Computed values

[MACE-MPA-0 (a learned potential that was trained on PBE), at its own relaxed structure and not DFT's] monazite lanthanum orthophosphate: enthalpy of formation = -2.98 eV per atom; vs lab value: formation enthalpy -1912.5 kJ/mol, or -3.3036 eV/atom (monoclinic, 298 K)
[hybrid DFT (HSE06)] spinel ZnGa2O4 [Fd-3m]: volume per atom = 10.3 Å^3/atom
[AM05] trichromium silicide (Cr3Si) [Pm-3n]: stiffness matrix element C33 = 524 GPa, stiffness matrix element C44 = 157 GPa, stiffness matrix element C66 = 157 GPa; vs lab value: C44 129 GPa
[RPBE] Zr2Ga [I4/mcm]: enthalpy of formation = -0.45 eV per atom; vs lab value: formation enthalpy -160.2 kJ/mol, or -0.5535 eV/atom (powder, high-temperature direct synthesis calorimetry)